First-principles data

In the lab, PuSb (Fm-3m) shows a saturation moment per atom of 0.34 μB (single crystal, 5 K, SQUID magnetization). HSE12 predicts that NaCl-type plutonium antimonide has a magnetic moment per atom of 2.53 μB per atom. PBEsol gives the (110) surface of Mn2PtPd (Pmmm) (8.9 Å film) (remark: not the ground state) a magnetic moment per atom of 2.22 μB per atom. In the lab, La2MnNiO6 (P21/c) shows a saturation moment per atom of 0.42 μB (polycrystal, magnetization at 5 K). HSE06 gives monoclinic La2MnNiO6 a magnetic moment per atom of 0.50 μB per atom. HSE06 gives the AlGdNi (10-10) surface (P-62m, hexagonal) (5.9 Å film) a magnetic moment per atom of 2.45 μB per atom. In experiments on FePd3 (Pm-3m), the net moment is 1.1 μB/atom (reduced to 0 K, by magnetic induction measurements). r2SCAN predicts that FePd3 (I4/mmm) has a magnetic moment per atom of 1.04 μB per atom. r2SCAN gives the (11-20) surface of Cr4AuGaC2 (P-6m2) (7.1 Å film) (remark: doubtful) a magnetic moment per atom of 0.89 μB per atom. PBEsol predicts that the InNi2U2 (100) surface (P4/mbm, tetragonal) (3.7 Å film) has a magnetic moment per atom of 0.69 μB per atom. rev-vdW-DF2 gives Cr2Ga2Se5S (Cm) a magnetic moment per atom of 0.60 μB per atom. LDA gives a slab model of the (001) surface of iron difluoride (about 10 Å thick, with Cl for the outermost F) a magnetic moment per atom of 1.33 μB per atom. PBEsol gives the As2Cr3Fe3Ge (10-10) surface (P-62m, hexagonal) (10.2 Å film) a magnetic moment per atom of 1.00 μB per atom. HISS predicts that the F6KU (11-20) surface (R-3, rhombohedral) (7.7 Å film) has a magnetic moment per atom of 0.12 μB per atom. HSE06 predicts that zircon-type CrLuO4 has a magnetic moment per atom of 0.17 μB per atom. rMS-RPBEl gives the Fe2NiPd (100) surface (I4/mmm, tetragonal) (7.2 Å film) a magnetic moment per atom of 1.78 μB per atom. HSE03 gives the (100) surface of Cs2VF4 (I4/mmm) (10.6 Å film) (remark: not the ground state) a magnetic moment per atom of 0.43 μB per atom. r2SCAN predicts that the CrMo2N4Ru (10-10) surface (P-3m1, trigonal) (9.7 Å film) has a magnetic moment per atom of 0.29 μB per atom. PBEsol predicts that a slab model of the (0001) surface of Co3V (about 14 Å thick) (remark: doubtful) has a magnetic moment per atom of 0.31 μB per atom.